First-principles data

## CuO (P6₃/mmc, No. 194)
PBE+D3(BJ) results
remark: doubtful
c-axis length: 17.00 Å

## WZnO₃ (C2/m, No. 12)
DFT (r2SCAN) results
mean atomic volume: 11.3 A^3/atom

## ideal β-cristobalite GeO2 (Fd-3m), at 1.5 GPa
rigid-ion Morse (force field) results
mean atomic volume: 20.5 A^3/atom
measured: GeO2 (P42/mnm) at ambient pressure: volume 9.23 Å³/atom (diffraction)

## C₃Si₅ (R3m, No. 160)
DFT (PBEsol) results
theoretical VBM–CBM gap: 0.00 eV

## Zr₂HfO₆ (C2, No. 5), -2.4% uniaxial strain along [100]
PET-OMat-S (machine-learned potential) results
mean atomic volume: 25.1 A^3/atom

## LiC (Immm, No. 71)
PBE0@PBE results
theoretical minimum direct band gap: 5.365 eV

## HfSSe (P3m1, No. 156)
DFT (LDA) results
mean atomic volume: 22.0 A^3/atom

## GeFe₂O₄ (Fd3̄m, No. 227)
DFT (PBEsol) results
remark: doubtful: it includes the strain energy of another functional's geometry
ΔE_f: -1.32 eV atom⁻¹

## Mg₆TeS₂Se₃ (C2, No. 5)
DFT (PBEsol) results
average of the 4 shortest interatomic distances from the Mg site: 2.567 Å

## MoSTe, 2D sheet, +1% biaxial strain in its plane
DFT (r2SCAN) results
remark: doubtful
electron affinity (EA): 3.63 eV

## ordered HgSe₀.₅Te₀.₅ (R3m, No. 160)
DFT (PBE) results
mean atomic volume: 33.8 A^3/atom

## NaAgSe (P4/nmm)
hybrid DFT (HSE06) results
theoretical minimum direct band gap: 0.984 eV

## AuInS₃ (C2/c, No. 15), +2.4% biaxial strain in the (100) plane
DFT (PBEsol) results
directionally averaged hole effective mass (harmonic mean): 1.402 m₀

## ordered Ge₀.₅Si₂.₅N₄ (I4̄, No. 82), +2% biaxial strain in the (001) plane
DFT (PBEsol) results
theoretical minimum direct band gap: 3.632 eV

## InSe (R3m, No. 160)
SevenNet-l3i5+D3(BJ) (machine-learned potential) results
mean atomic volume: 29.8 A^3/atom

## Sn5S2Se2Te (R-3m)
PET-OMat-S (machine-learned potential) results
VRH shear modulus G: 22.22 GPa
Young's modulus (Voigt–Reuss–Hill average): 57.79 GPa
stiffness matrix element C11: 77.08 GPa
stiffness matrix element C12: 28.85 GPa
stiffness matrix element C13: 40.05 GPa
stiffness matrix element C33: 62.51 GPa

## AlB₅N₆ (Amm2, No. 38)
PBE+D3(BJ) results
theoretical minimum direct band gap: 3.045 eV

## WSeTe (P6̄m2, No. 187)
SevenNet-l3i5 (machine-learned potential) results
remark: doubtful: it includes the strain energy of another functional's geometry
ΔE_f: -0.28 eV atom⁻¹

## Fe₂NaAs₂ (I4/mmm, No. 139)
DFT (PBE) results
remark: doubtful
DOS near E_F (about ±0.2 eV): 0.675 states/eV per atom
electron spin polarization in an energy window around E_F: -17.35 %
highest spin magnetic moment among all atomic sites: 1.430 μ_B

## Sn₂GeC (P4̄m2, No. 115), +2% biaxial strain in the (001) plane
DFT (PBE) results
mean carrier speed at the Fermi energy: 3.493 10⁵ m/s
E(ε) − E(0): 5.084 meV/atom
average in-plane stress (σ_xx + σ_yy)/2 (tensile > 0): 2.026 GPa

## In₂ZnSe₄ (Fd3̄m, No. 227)
MACE-MPA-0 (machine-learned potential) results
mean atomic volume: 25.7 A^3/atom
measured: In2ZnSe4 (I-4): volume 26.60 Å³/atom (diffraction)

## CdHgZn2S4 (P3m1), -1.2% biaxial strain in the (0001) plane
DFT (PBEsol) results
lowest zone-centre optic mode frequency (negative when imaginary): 27.96 cm^-1

## SnSb₂O₆ (R3, No. 146), R3 order with 45% unlike pairs
DFT (LDA) results
remark: doubtful: it includes the strain energy of another functional's geometry
ΔE_f: -1.60 eV atom⁻¹

## ordered GeZr₀.₅Hf₀.₅O₃ (Amm2, No. 38)
MACE-MPA-0 (machine-learned potential) results
remark: without LO-TO splitting
highest-frequency Γ mode without LO–TO splitting: 696 cm^-1

## Sn (Pm-3m)
DFT (PBE) results
mean atomic volume: 29.4 A^3/atom
measured: Sn (I41/amd): volume 27.05 Å³/atom (diffraction)

## hcp Fe
RPBE results
remark: not the ground state; doubtful
DOS near E_F (about ±0.2 eV): 1.268 states/eV per atom
mean carrier speed at the Fermi energy: 3.510 10⁵ m/s

## SnGeSi2O8 (Cmmm), +1.6% biaxial strain in the (001) plane
rigid-ion Morse (force field) results
E(ε) − E(0): 7.101 meV/atom
average in-plane stress (σ_xx + σ_yy)/2 (tensile > 0): 7.260 GPa

## GaCuSSe (I2₁2₁2₁, No. 24)
SevenNet-0 (machine-learned potential) results
ΔE_f: -0.53 eV atom⁻¹

## ordered Sn₀.₂Si₀.₈ (R3m, No. 160), +0.75% biaxial strain in the (0001) plane
WC results
remark: doubtful: the gap is so narrow that the bands may be crossed or inverted
theoretical minimum direct band gap: 0.209 eV

## VLi₂Se₂ (P4̄m2, No. 115), spins alternating (100) planes
DFT (PBEsol) results
mean atomic volume: 20.3 A^3/atom

## Ti₂WHfSi₄ (Pm, No. 6), -1.5% biaxial strain in the (001) plane
DFT (PBEsol) results
mean atomic volume: 14.6 A^3/atom

## ordered Mg₀.₅Cd₀.₅SnO₃ (R3, No. 146), at 3 GPa
DFT (PBE) results
theoretical minimum direct band gap: 1.802 eV